compound, symmetry, system, method, remark, result, observed
ScAlO3 (scandium aluminate), Pm-3m, -, DFT (PBE), -, formation energy -2.82 eV/atom, -
Ba3HfZr2O9 (barium hafnium zirconium oxide), P4/mmm, -, DFT (PBE), doubtful, hole mass (harmonic mean over directions) 1.864 m_e, -
diamond (carbon), -, +1.5% biaxial strain in the (001) plane, AIREBO (force field), without LO-TO splitting, highest zone-center phonon frequency 1604 cm-1, "unstrained C (diamond, Fd-3m): highest zone-centre phonon = 1332 cm⁻¹ (single crystal, T2g, Raman)"
InGa3Al2As6, C2, -, HSE06@PBE, -, calculated smallest direct gap 1.178 eV, -
2H-tin(IV) sulfide, P-3m1, -1.2% biaxial strain in the (0001) plane, PBE+D3(BJ), -, lattice constant a 3.623 Å; lattice constant c 5.859 Å; density 4.558 g/cm³; mean distance to the nearest neighbour 2.570 Å; shortest distance from S to its first shell of neighbours 2.570 Å; longest distance from S to its first shell of neighbours 2.570 Å, "unstrained SnS2 (2H, P-3m1): a = 3.647, c = 5.899 Å; unstrained SnS2 (P-3m1): density = 4.5 g/cm³ (288 to 298 K)"
ordered In0.4Al0.6P, Imm2, +2% biaxial strain in the (100) plane, PET-OMAD-S+D3(BJ) (machine-learned potential), -, volume 22.3 Å³/atom, -
ordered Sc0.5Al0.5N, P3m1, +3% biaxial strain in the (0001) plane, DFT (PBE), -, calculated smallest direct gap 2.695 eV, -
monoclinic hafnium dioxide, -, -, r2SCAN meta-GGA, -, volume 11.4 Å³/atom, volume = 11.53 Å³/atom (diffraction)